DFT results

When InSe: monolayer InSe with 3 O and 1 Se added, structure 0d969a is calculated with our DFT code (PBEsol), the ΔE vs. initial structure is -5.73 eV. When tetragonal NbO(PO4) is calculated with r2SCAN, the magnetic moment per atom is 0.00 μB per atom. Measurements on SrY2O4 (Pnma) find a band gap of 6.1 eV (vacuum-ultraviolet reflectance). We ran G0W0@r²SCAN on SrY2O4 (space group Fd-3m) (gap: G0W0, wavelength: 589, thickness: 500) and found that its calculated Eg (G0W0, target gap for shifting the spectrum) is 5.90 eV. When CaTbAl4 (space group F-43m, no. 216) is calculated with BEEF-vdW, the mean atomic volume is 20.6 Å^3/atom. When CsYMgSe3 (space group Cmcm) is calculated with r2SCAN, the mean atomic volume is 31.8 Å^3/atom. When the (101) surface of CaDySi (space group Pnma) is calculated with r2SCAN, the WF is 2.79 eV. When BaCu2O2 (space group I41/amd, no. 141) (face: (0 0 1)) is calculated with a learned potential, on slabs that it relaxed and DFT didn't, the mean surface energy γ of the equilibrium morphology (slabs relaxed by ML force field, not by DFT) is 0.87 J m⁻², the relative area of the predominant {hkl} family on the equilibrium crystal shape (ECS), from MLIP-optimized slabs without DFT reoptimization is 35 %, the equilibrium crystal shape (ECS) flatness (slabs relaxed by ML potential, not DFT) is 1.01, the elongation of the Wulff construction from slabs optimized with a machine learning interatomic potential but not with DFT is 1, the Wulff particle sphericity Ψ (surface slabs relaxed by a machine-learning force field, not DFT) is 0.94 and the Wulff area fraction of {001} from slabs relaxed with a machine-learned potential and not with DFT is 0.0 %. When GaSe grown at 900 °C (anion share 0) with Cd at a doping level of 10^16.5 cm⁻³ is calculated with our DFT code (r²SCAN), the log10 of the solubility limit in cm⁻³ is 18.49 and the supersaturation Δμ is -0.607 eV. Experimentally, SrF2 (Fm-3m) has a density of 4.28 g/cm³ (CaF2 type, powder, 301 K, X-ray diffraction) and a cohesive energy of 5.29 eV per atom (fluorite). We ran r2SCAN on cubic SrF2 (space group Fm-3m, no. 225) and found that its mass per unit volume is 4.30 g cm⁻³, its ΔE vs. competing phases is -872 meV per atom and its atomisation energy per atom is 5.42 eV per atom. We ran r2SCAN on AgAuS2 (space group C2/m, no. 12) and found that its formation energy is -0.12 eV per atom. When the (001) facet of ThNi (space group Pnma, no. 62) (spin-unpolarized) is calculated with PBE, the surface formation energy is 1.20 J m⁻². We ran r2SCAN on LiPdH (space group P4/mmm, no. 123) and found that its magnetic moment per atom is 0.00 μB per atom. We ran HSE06 on La3CuBeS6 (space group P63) and found that its calculated direct band gap is 2.41 eV. When Al12Ga36N48 doped with oxygen is calculated with HSE (32% exact exchange), the excess energy over the unstrained binary constituents is 6 meV per cation. We ran HSE06 on Mg3Te2I2 (space group P-4m2, no. 115) and found that its calculated direct band gap is 3.80 eV. We ran PBE on ErCu2Si2 (space group I4/mmm) and found that its mass per unit volume is 7.46 g cm⁻³, its ΔE vs. competing phases is -98 meV per atom and its density of states at the Fermi level is 0.24 per eV per atom. In the lab, TbPd2P2 (I4/mmm) shows a saturation moment per atom of 1.8 μB (single crystal, in a saturating field, 2 K, extraction magnetometry). When TbPd2P2 (space group I4/mmm, no. 139) is calculated with r2SCAN (remark: 4f moments left out), the magnetic moment per atom is 0.00 μB per atom. We ran our DFT code (PBEsol) on Si: the Si(001) surface with 3 P and 3 H added, and 2 Si removed, structure bd3f89 and found that its ΔE vs. initial structure is -3.21 eV. We ran r2SCAN on CaMgF4 (space group I41/a, no. 88) and found that its mass per unit volume is 3.14 g cm⁻³, its ΔE vs. competing phases is 56 meV per atom and its atomisation energy per atom is 5.20 eV per atom. When the (301) facet of tetragonal GeAs is calculated with r2SCAN, the surface formation energy is 0.35 J m⁻². When Tl3GaS3 (space group Cmc21, no. 36) (spin-unpolarized) is calculated with optB86b-vdW, the calculated direct band gap is 1.27 eV. When BeGaAsI (space group P-3m1, no. 164) is calculated with HSE06+D3, the calculated electronic band gap is 1.20 eV. We ran HSE06 on La2C2Te (space group C2/m, no. 12) and found that its calculated electronic band gap is 0.00 eV. We ran r2SCAN on Zn4Ga (space group P-3m1, no. 164) and found that its mean atomic volume is 14.9 Å^3/atom. When the (211) facet of L12 Zr3Al is calculated with r²SCAN+rVV10, the surface formation energy is 2.14 J m⁻². We ran r2SCAN on DyPt2Ge2 (space group P4/nmm, no. 129) (remark: 4f levels left out) and found that its calculated electronic band gap is 0.00 eV. Experiment gives LaTe2 (P4/nmm) a volume of 31.74 Å³/atom (diffraction). We ran PBE on LaTe2 (space group I4/mmm, no. 139) and found that its mean atomic volume is 37.3 Å^3/atom. We ran PET-MAD corrected by r²SCAN+rVV10, by classical dynamics on Ba3Ag4S5 (space group R-3m, no. 166) and found that its Ag diffusion activation energy Ea (pristine crystal, MD with a DFT-corrected MLIP) is 0.42 eV. When the (001) facet of TbRu2Si2 (space group I4/mmm, no. 139) is calculated with r2SCAN, the surface formation energy is 1.62 J m⁻². When AcOs2B2 (space group Fddd, no. 70) is calculated with r2SCAN, the formation energy is -0.44 eV per atom. When Cs2Sn2O3 (space group I213, no. 199) is calculated with HSE06, the calculated direct band gap is 2.21 eV. When SnSe grown in a hydrogen ambient (10^0 bar, 500 °C, anion share 1) with Tl at a doping level of 10^20.2 cm⁻³ is calculated with VASP (PBEsol), the common logarithm of the number of holes per cubic centimeter is 20.29, the EA − EV is 0.00121 eV, the compensating charge density (log10 of the value in cm⁻³) is 14.63 and the supersaturation Δμ is -0.353 eV.